First-principles data

At the r2SCAN level, Pd5VAs (#123) shows a lattice constant a of 3.948 Å and a unit cell dimension c of 6.962 Å.

According to r2SCAN, a Fe substitutional on In (FeIn) in wurtzite InN (#186) (substituted fraction x = 1/18) has an energy of substitution of 0.60 eV.

At the r2SCAN level, a Ga substitutional on Zn (GaZn) in ordered Cd0.5Zn0.5Se0.5Te0.5 (#31) (doped with 12.5% gallium) shows a computed largest gap near E_F of 0.594 eV and a computed gap between the highest occupied and lowest unoccupied levels of 0.000 eV.

At the HSE06 level, the (110) facet of ZnRhScMg (#216) (11.3-Å-thick slab) shows a computed energy band gap of 0.00 eV.

At the PBEsol level, a Cl substitutional on Br (ClBr) in hexagonal LaBr3 (#176) (substituted fraction x = 1/18) shows a computed largest gap near E_F of 3.149 eV and a computed gap between the highest occupied and lowest unoccupied levels of 3.149 eV. In the lab, undoped LaBr3 (P63/m) shows an optical gap of 5.4 eV (10 K, synchrotron luminescence excitation spectra).

According to r2SCAN, Ni7Ca3Si2 (#166) has a mean atomic volume of 14.6 Å3/atom.

According to SevenNet-0 (machine-learned potential), Bi2Ge3O9 (#176) has a ΔE_f of -1.58 eV atom⁻¹.

At the MACE-MPA-0 (machine-learned potential) level, a B substitutional on Te (BTe) in Zr5Te4 (#87) (substituted fraction x = 1/12) shows an energy of substitution of 2.28 eV.

According to r²SCAN+SOC, a Sc substitutional on Zr (ScZr) (site 1 of 2) in ordered Hf0.5Zr0.375Ti0.125 (#31) (substituted fraction x = 1/12) (remark: doubtful: it includes the strain energy of another functional's geometry) has an energy of substitution of -0.08 eV.

According to HISS, a neutral Sn vacancy in PtPdSn4 (P4/mmm) (24-atom cell) has a density of states within about 0.4 eV of the Fermi energy of 0.321 states/eV per atom.

According to PBEsol, NiDySb2 (#129) has a lattice constant a of 4.300 Å and a unit cell dimension c of 9.243 Å.

At the r2SCAN level, GaAl2WHf2 (#12) shows a transverse acoustic velocity v_T in polycrystalline form of 3.103 km s⁻¹ and a Debye characteristic temperature from elastic data of 396.0 K.

According to r2SCAN, a Ta substitutional on Zr (TaZr) in ordered Zr0.5Ti0.5MoC2 (#2) (substituted fraction x = 1/4) has a density of states within about 0.4 eV of the Fermi energy of 0.303 states/eV per atom.

At the r²SCAN+D3(BJ)-ATM level, the (001) facet of BeLiN (#14) (4.7-Å-thick slab) shows a conduction band minimum below the vacuum level of 3.63 eV.

At the PBEsol level, the (110) facet of NiInGe (#216) (6.3-Å-thick slab) shows a work function of 4.51 eV.

According to r2SCAN, Bi substituting for As (site 2 of 3) in InGa6As7 (R3) (1 in 14) has an energy of substitution of 1.30 eV.

According to HSE06, a neutral P interstitial in TaNb5AsP5 (P1) (48-atom cell) has a computed gap between the highest occupied and lowest unoccupied levels of 0.000 eV.

At the PBEsol level, the (100) surface of Zr3CP (Cmcm) (6.9 Å film) shows a density of states within about 0.2 eV of the Fermi energy of 0.833 states/eV per atom.

At the r2SCAN level, BiSc3Te2 (#71) shows a ΔE_f of -1.15 eV atom⁻¹.

According to MACE-MPA-0 (machine-learned potential), Fe2Y5 (#15) (remark: without LO-TO splitting) has an ω_max(Γ) of 175 cm^-1.

At the HSE06 level, neutral antisite Pd on the Cu sublattice (PdCu) in CuNiPd6 (#12) (32-atom simulation cell) shows a density of states within about 0.4 eV of the Fermi energy of 0.501 states/eV per atom, a DOS spin polarization near E_F of -51.98 %, a M_tot per cell of 12.79 μ_B and a maximum local spin moment of 1.571 μ_B.

According to HSE06, the (100) facet of SnMg2SrSi (#107) (9.2-Å-thick slab) has a computed energy band gap of 0.00 eV.

According to r2SCAN, the (110) facet of CsCl-type TcV (6.3-Å-thick slab) has a density of states within about 0.2 eV of the Fermi energy of 0.827 states/eV per atom.

At the r²SCAN+SOC level, a Pd substitutional on Ti (PdTi) in rock-salt TiN (#225) (substituted fraction x = 1/27) (remark: doubtful: it includes the strain energy of another functional's geometry) shows an energy of substitution of 6.17 eV.

At the HSEsol level, MnBiSe2Br (Pnma) (remark: not the ground state) shows a total magnetic moment per atom of 1.00 μ_B/atom.

According to LDA, ZnSn3O4 (#6) has a mean atomic volume of 17.0 Å3/atom.

At the r²SCAN+D3(BJ)-ATM level, CrB-type ScSi shows a mean atomic volume of 17.9 Å3/atom.

At the SCAN+rVV10 level, the (11-20) facet of AuPd2Ba (#166) (11.6-Å-thick slab) (remark: doubtful: it includes the strain energy of another functional's geometry) shows a specific surface energy of 1.12 J/m².

At the PBEsol level, Ti5Pt3 (P63/mcm) shows a density of states within about 0.4 eV of the Fermi energy of 1.148 states/eV per atom.

According to LDA, Os2NpSi2 (#139) has a density of states within about 0.4 eV of the Fermi energy of 1.693 states/eV per atom, a DOS spin polarization near E_F of 66.68 % and a maximum local spin moment of 3.222 μ_B.

At the r²SCAN+SOC level, a Ta substitutional on Nb (TaNb) (5-fold site) in Nb5Ba2O9 (#123) (substituted fraction x = 1/10) shows a density of states within about 0.4 eV of the Fermi energy of 0.176 states/eV per atom.

At the PET-MAD-S 1.6 (machine-learned potential) level, SnPd4Ag (#146) shows a Hill shear modulus of 37.50 GPa, a Hill Young's modulus E_H of 103.0 GPa, a maximum zone-centre phonon frequency ω_max of the modelled cell of 196.6 cm^-1, an E_mix (ref. Pd5Sn and Ag5Sn, both R32) of 2.970 meV atom⁻¹, a Poisson's ratio ν_H in the Hill approximation of 0.373 and a polycrystalline longitudinal sound velocity of 4.077 km s⁻¹.